Computed values

We ran r²SCAN+D4 on orthorhombic sodium copper trifluoride (space group Pnma) and found that its theoretical band gap is 0.73 eV.
We ran LDA on the (0 0 1) triclinic NaSO₄ surface (space group P1̄) (film thickness 11.5 Å) and found that its theoretical band gap is 4.22 eV.
We ran GGA-PBEsol on the (0 1 0) orthorhombic MnFeGe surface (space group Pmmn) (film thickness 9.4 Å) and found that its theoretical band gap is 0.00 eV.
We ran HSE06 on the (0 0 1) monoclinic InGaAl₂O₆ surface (space group C2/c) (film thickness 10.4 Å) and found that its theoretical band gap is 3.31 eV.
When the (101) surface of Tl2MnCl2Br4 (space group I4/mmm) (5.7 Å film) is calculated with HSE06, the theoretical band gap is 1.44 eV.
When tetragonal BaSr₃Pd (space group I4mm) is calculated with r²SCAN+SOC, the theoretical band gap is 0.00 eV.
When the (110) surface of MgHfNi2Bi2 (space group I-42d) (6.5 Å film) is calculated with r²SCAN, the theoretical band gap is 0.00 eV.
When the (0 0 1) scheelite-type gadolinium vanadate surface (film thickness 5.6 Å) is calculated with HSE06, the theoretical band gap is 4.75 eV.
When the (1 0 0) tetragonal Ti₂ZnSn surface (space group I4/mmm) (film thickness 4.0 Å) is calculated with HSE06, the theoretical band gap is 0.00 eV.
When the (0 1 0) orthorhombic Ag₃GeS₄ surface (space group Pmn2₁) (film thickness 13.6 Å) is calculated with HSE06, the theoretical band gap is 0.00 eV.
When Mg4CdHgZn2Se8 (space group Pm) is calculated with r²SCAN, the theoretical band gap is 1.37 eV.
When the (0 0 1) orthorhombic Sr₂La₂O₅ surface (space group Cmce) (film thickness 13.6 Å) is calculated with GGA-PBEsol, the theoretical band gap is 2.69 eV.
We ran HSE06 on the (0 1 0) orthorhombic Y₃Si surface (space group Pnma) (film thickness 9.0 Å) and found that its theoretical band gap is 0.00 eV.
We ran HSEsol on orthorhombic lithium aluminum selenide (space group Pna2₁) and found that its theoretical band gap is 4.06 eV. When it is measured, the band gap is 3.6 eV (powder, optical band gap).
We ran HSE06 on the (0 0 1) orthorhombic YbAu₃ surface (space group Pmmn) (film thickness 10.4 Å) and found that its theoretical band gap is 0.00 eV.
When tetragonal Lu₂Sc₂Cu₄O₄SeS₃ (space group I4mm) is calculated with HSE06, the theoretical band gap is 2.52 eV.